First-principles data

cubic Hg₄P₆N₁₂S (No. 217)
functional: LDA
remark: doubtful: it includes the strain energy of another functional's geometry
formation energy per atom: -0.60 eV atom⁻¹

face-centered cubic zirconium
functional: GW (G0W0 from PBE)
DOS within ~0.4 eV of EF: 1.446 states/eV per atom

tetragonal Nb₂Mg (No. 139)
functional: PBEsol+DMFT
largest persistent d-electron local moment in the paramagnet: 0.177 Bohr magnetons
maximum instantaneous local moment of a d shell: 1.793 Bohr magnetons
effective mass enhancement: 1.145

fct CoPt, under biaxial strain of -1.5% in the (001) plane
functional: HSE03
remark: doubtful: the run may have ended in a false, metastable or unconverged electronic or spin state
net magnetic moment μ: 1.29 μ_B/atom
observed: unstrained CoPt (P4/mmm): net moment = 1.2 μB/atom

hexagonal ordered GaSe₀.₇₅S₀.₂₅ (No. 186)
functional: rev-vdW-DF2
formation energy per atom: -0.60 eV atom⁻¹

VNi7 (I4/mmm)
functional: PBEsol
DOS within ~0.2 eV of EF: 1.274 states/eV per atom

trigonal Yb₂O₂Te (No. 164), under 3 GPa pressure
functional: LAK
remark: 4f levels left out
calculated energy band gap: 0.80 eV

trigonal Sr₃NiBi₂O₉ (No. 164)
functional: HSE06
formation energy per atom: -1.65 eV atom⁻¹

tetragonal Y₂Ni₄AlSi₃ (No. 115)
functional: LDA
DOS within ~0.2 eV of EF: 0.543 states/eV per atom

orthorhombic La₆GeBi₂ (No. 38)
functional: r2SCAN
mean atomic volume: 33.0 Å^3/atom

orthorhombic VRuCoNi (No. 47)
functional: r2SCAN
remark: doubtful
mean atomic volume: 11.9 Å^3/atom

orthorhombic MgHg₂Te₃ (No. 44)
functional: LDA
formation energy per atom: -0.38 eV atom⁻¹

β-mercury sulfide (No. 216)
functional: r2SCAN
formation energy per atom: -0.19 eV atom⁻¹
observed: formation enthalpy = -54.01 kJ/mol (black, 298 K)

monoclinic Pt₂Pd₅ (No. 12), under biaxial strain of +2% in the (001) plane
functional: SevenNet-l3i5 (machine-learned potential)
total energy per atom referenced to zero strain: 7.614 meV per atom
average in-plane normal stress (+ tensile, − compressive): 3.758 GPa

tetragonal CaLaFe₄Si₄ (No. 123)
functional: PBEsol+DMFT
largest persistent d-electron local moment in the paramagnet: 0.355 Bohr magnetons
maximum instantaneous local moment of a d shell: 1.718 Bohr magnetons
effective mass enhancement: 1.428

orthorhombic Cu₂ZrSe₂Te (No. 44)
functional: r2SCAN
calculated energy band gap: 0.57 eV

ZrNbSiGe (Pmmm), +1% biaxial strain in the (100) plane, other dimensions held
functional: r2SCAN
mean nearest-neighbour distance: 2.696 angstrom
smallest first-neighbour distance of silicon: 2.696 angstrom
longest Si bond length in the first coordination shell: 2.696 angstrom

cubic NiRhAl₂ (No. 225)
functional: SCAN
DOS within ~0.2 eV of EF: 0.576 states/eV per atom
Fermi-surface average of vF: 5.063 10⁵ m/s

tetragonal NpIr₂Ge₂ (No. 139)
functional: r2SCAN
DOS within ~0.2 eV of EF: 0.471 states/eV per atom
spin polarization near the Fermi level: 24.82 %
largest atomic spin magnetic moment: 3.837 Bohr magnetons

Ba2GeO4 (Ama2)
functional: r2SCAN
remark: doubtful
directional harmonic mean hole mass ⟨1/mh*⟩⁻¹: 2.332 mₑ

tetragonal Sc₂TiCu (No. 123), -1% strain applied along the [001] axis
functional: vdW-DF3-opt2
DOS within ~0.2 eV of EF: 1.125 states/eV per atom
Fermi-surface average of vF: 2.501 10⁵ m/s
total energy per atom referenced to zero strain: 0.291 meV per atom
longitudinal stress in uniaxial tension (+) or compression (−): -0.555 GPa

tetragonal ordered Sr₀.₅Ca₀.₅Te₂ (No. 125), +1.6% strain applied along the [110] axis
functional: PET-OMat-S (machine-learned potential)
mean atomic volume: 34.0 Å^3/atom

rhombohedral Sc₄AgCu₂Zn (No. 166)
functional: LDA
formation energy per atom: -0.29 eV atom⁻¹

hexagonal Co₃Si (No. 194)
functional: r2SCAN
DOS within ~0.2 eV of EF: 0.773 states/eV per atom
spin polarization near the Fermi level: -46.60 %
largest atomic spin magnetic moment: 1.386 Bohr magnetons

Hf2Ti2SnS10 (C2/m), +0.8% biaxial strain in the (100) plane
functional: r²SCAN+D3(BJ)
longest Ti bond length in the first coordination shell: 2.513 angstrom
strain along the (100) plane normal: -0.560 %

Al6C3N2 (R-3m)
functional: HSE06
calculated energy band gap: 0.44 eV

monoclinic Sr₂CuSb₂O₈ (No. 12), in the unit cell of Sr₂CuP₂O₈
functional: rSCAN
net magnetic moment μ: 0.08 μ_B/atom

triclinic InGa₃Al₂As₂Sb₄ (No. 1), +2% strain applied along the [010] axis
functional: PBEsol
mean atomic volume: 27.9 Å^3/atom

monoclinic SrCaBi₄O₈ (No. 8)
functional: rev-vdW-DF2
remark: doubtful
directional harmonic mean hole mass ⟨1/mh*⟩⁻¹: 2.209 mₑ

Cd3W2N6 (I4/mmm)
functional: vdW-DF-cx
DOS within ~0.4 eV of EF: 0.146 states/eV per atom

monoclinic TiTaNiAl₅ (No. 3)
functional: r2SCAN
formation energy per atom: -0.33 eV atom⁻¹

CuCd2GaTe4 (I-42m)
functional: PET-MAD-S 1.6 (machine-learned potential)
bulk modulus B0: 44 GPa